CoMn in P-6m2, #187, ε_[0001] = +1.5%, uniaxial
functional: PET-MAD-S 1.6 (machine-learned potential)
V/N: 10.3 A^3/atom

Zn₃NCl₃ in Pm-3m, #221
functional: PET-OMat-S (machine-learned potential)
V/N: 16.7 A^3/atom

tetragonal TiPbO₃ in P4mm, #99, ε_biax = -0.8% in the (001) plane
functional: DFT (PBE)
remark: doubtful: it relaxed to a cell whose proportions differ from the given one's by over 8%
V/N: 14.1 A^3/atom
observed: unstrained TiPbO3 (P4mm): volume = 12.67 Å³/atom (158 K, diffraction)

ordered Sc₀.₇₅In₀.₂₅N in C2/m, #12
functional: DFT (r2SCAN)
V/N: 11.8 A^3/atom